Calculated properties

## Mg2La2Sb2N in I4/mmm, no. 139
r2SCAN+SOC results
density of states within about 0.2 eV of the Fermi level: 0.330 states/eV per atom

## orthorhombic Sb2Se3, 2D sheet, 1-layer
LDA results
ionization energy: 5.50 eV
experiment: Sb2Se3 (orthorhombic, Pbnm setting, Pnma): ionisation energy = 5.13 eV ((100) face, XPS valence band edge and secondary electron cut-off)

## HfTiZrS3Se3 in R3, no. 146
LDA results
volume: 20.8 Å³/atom

## NiAgCu2 (11-20) in R-3m, no. 166, 5.2 Å thin film
r2SCAN results
remark: doubtful
surface energy: 1.49 J/m2